DFT results

crystal; symmetry; system; theory; remark; result; observed
Se3Zr2; C2/m, monoclinic; -; DFT-r2SCAN; -; bulk modulus K 71 GPa; -
Ag2In2S3Se; C2, monoclinic; -; AMSET without the carriers' screening of phonons (r2SCAN's bands fitted to HSE06's, with spin-orbit coupling); -; "Fröhlich scattering fraction for electrons in the impurity-free crystal at 600 K 92 %; AMSET n-type PF_best/PF_worst at 600 K and the optimal doping for the best axis 1.1; peak n-type thermoelectric power factor S²σ at 600 K along the most favorable axis, from AMSET 4.7 μW/(cm K²); electrical conductivity at an electron concentration of 10¹⁹ cm⁻³ and 600 K (AMSET) 156 S/cm; μn from AMSET at 600 K and 10¹⁹ electrons/cm³ 97 cm2/V·s"; -
GeOSc; P4/nmm, tetragonal; -; DFT-r2SCAN; -; "r2SCAN resistivity of a square wire of width 8 nm at room temperature, including any spin-orbit correction 18.7 uOhm cm; Drude relaxation time at room temperature (r2SCAN, with any spin-orbit correction) 8.8 fs; phonon-limited resistivity at 77 K from the Ziman formula (r2SCAN, including any spin-orbit correction) 1.97 uOhm cm; Drude plasma energy at the r2SCAN level, with any correction for the spin-orbit interaction 6.59 eV; temperature coefficient of the phonon-limited resistivity at room temperature 0.364 % per K; resistivity anisotropy ρ_max/ρ_min (r2SCAN, with any spin-orbit correction) 70.63"; -
As4MgRh6; P-6m2, hexagonal; -; r2SCAN, for the best-conducting or the mean polarisation; above a zero of ε1 at 0.80 eV that is too damped to count; Epl of the lowest plasmon mode (best-conducting or average polarization) 21.17 eV; -
Co2CuNi4; I4/mmm, tetragonal; -; DFT-r2SCAN; -; net magnetization 0.9 Bohr magnetons per atom; -
B2F2O3Sn(10-13) surface; P31m, trigonal; -; r2SCAN+rVV10; -; surface formation energy 0.8 J m-2; -
dolomite-type B2MgO6Sn; -; -; r2SCAN+rVV10; -; heat of formation -2.6 eV per atom; -
Ba4LaO5; I4; -; DFT-r2SCAN; -; "r2SCAN resistivity of a square wire of width 8 nm at room temperature, including any spin-orbit correction 73.2 uOhm cm; Drude relaxation time at room temperature (r2SCAN, with any spin-orbit correction) 12.5 fs; phonon-limited resistivity at 77 K from the Ziman formula (r2SCAN, including any spin-orbit correction) 6.20 uOhm cm; Drude plasma energy at the r2SCAN level, with any correction for the spin-orbit interaction 2.82 eV; phonon-limited TCR at room temperature (r2SCAN, including any SOC correction) 0.384 % per K; electrical resistivity anisotropy ratio (max/min) 1.23"; -
Mn2O5V; Pnma, orthorhombic; -; DFT-HSE06; -; heat of formation -2.2 eV per atom; -
AlGa2N3; Cmc21, orthorhombic; -; BSE on r2SCAN; -; "linear dichroism in N K-edge XAS 1.82 Mb; BSE core-exciton binding energy of the first N K-edge peak -1.4 eV"; -
BaGeSe4Zn; Ama2, orthorhombic; -; DFT-r2SCAN; -; "ρ 4.78 g/cm3; signed distance to the hull of all other phases (positive above) -8 meV atom⁻¹; atomisation energy per atom 3.62 eV per atom"; density = 4.897 g/cm³ (orthorhombic, from X-ray cell)
C49 HfSi2; Cmcm, orthorhombic; -; DFT-r2SCAN; -; V/N 16 A^3/atom; volume = 16.23 Å³/atom (diffraction)
CrGaO3; R-3, rhombohedral; -; r2SCAN+U; -; "ρ 5.81 g/cm3; signed distance to the hull of all other phases (positive above) 13 meV atom⁻¹"; -
Ge2O7Sr3; I4/mmm, tetragonal; -; strained cells' stresses (r2SCAN+rVV10); -; longitudinal modulus CL as entered in AMSET 288 GPa; -
HfSe2Tl; P-3m1, trigonal; -; r2SCAN+rVV10; -; V/N 25 A^3/atom; -
AuCdCuSiTe4; I-4, tetragonal; -; DFT-HSE06; -; "theoretical minimum direct band gap 0.91 eV; bandgap calculated with spin–orbit coupling (SOC) 0.68 eV"; -
Cu3Te4Ti(311) surface; P-43m, cubic; -; DFT-r2SCAN; -; surface formation energy 0.5 J m-2; -
BeTe4Zn3; I-42m, tetragonal; temperature: 300, mass of: Be, mass: 65.4; Boltzmann equation in r2SCAN+rVV10, with Be's mass set to 65.4; -; "coherence fraction κC/(κP + κC) at room temperature from r2SCAN BTE calculations with one element's mass modified 0.85 %; four-phonon contribution to the total scattering rate of heat-carrying phonons at room temperature with one element's mass modified (BTE, r2SCAN) 15.0 %; Λ50 at room temperature (phonon BTE, r2SCAN, mass of one element changed) 256.9 nm; r2SCAN phonon thermal conductivity in the a direction at room temperature from Boltzmann transport theory with one element's mass artificially altered 16.01 W/m·K; r2SCAN lattice thermal conductivity κ_lat in the b direction at room temperature from the Boltzmann transport equation with one element's mass altered 16.01 W/m·K; κph ∥ c (300 K, phonon BTE, DFT-r2SCAN, modified mass for one element) 15.18 W/m·K"; -
MoN3Na3; Cc, monoclinic; -; DFT-r2SCAN; -; net magnetization 0.0 Bohr magnetons per atom; -
Hf2Pt3; I4/mmm, tetragonal; -; r2SCAN+rVV10; -; "ratio of the second-largest to the largest principal plasma energy 1; planar-surface αs 51 %; visible light transmission (VLT) at 10 nm film thickness 43 %; localized surface plasmon resonance quality factor −ε1/ε2 at 633 nm 0.00; power reflection coefficient at 633 nm 31 %; reflectance difference between polarizations at 633 nm 1 points"; -
zinc-blende BP; F-43m; -; DFT-HSE06; -; heat of formation -0.5 eV per atom; formation enthalpy = -27.6 kcal/mol (cubic, 298 K)
Cd2CuGaTe4; I-4, tetragonal; temperature: 300; r2SCAN+rVV10; -; "lattice thermal conductivity along the most conductive direction at room temperature (BTE, r2SCAN) 4.92 W/m·K; mean κ_lat at room temperature with no phonon–isotope scattering (r2SCAN phonon BTE) 4.83 W/m·K; 4-phonon to total scattering rate ratio for heat-carrying modes (phonon BTE, r2SCAN, 300 K) 19.8 %; mean free path above which phonons carry half of the heat at room temperature (Boltzmann transport, r²SCAN) 171.7 nm; lattice thermal conductivity κa at room temperature from r2SCAN BTE calculations 4.92 W/m·K; lattice thermal cond. κ_latt ∥ b (T = 300 K, r2SCAN, Boltzmann eq.) 4.92 W/m·K"; -
AsCd2Ge2P3; C2, monoclinic; -; Boltzmann equation in r2SCAN; -; "coherence fraction κC/(κP + κC) at room temperature from r2SCAN BTE calculations 0.51 %; ratio of largest to smallest principal lattice thermal conductivity at room temperature from the phonon Boltzmann equation at the r²SCAN level 1.14; 300 K lattice thermal conductivity (LTC) in the lowest-κ direction from r2SCAN Boltzmann transport calculations 9.84 W/m·K; mean relative spectral width of the phonon modes at room temperature from Boltzmann transport theory at the r²SCAN level 0.84 %; κl,avg (300 K, phonon BTE, r2SCAN) 10.49 W/m·K"; -
chalcopyrite BeP2Sn; -; -; r2SCAN+rVV10; -; lattice thermal conductivity along the most conductive direction at room temperature (BTE, r2SCAN) 36.40 W/m·K; -